DFT results

orthorhombic AgF2 (Pbcn, no. 60), (010) surface plane, 5.3 Å thick layer by HSE06 => calculated bandgap 0.57 eV; vs observed: bulk AgF2 (alpha-AgF2, Pbca): band gap 2.2 eV (ceramic, spectroscopic ellipsometry)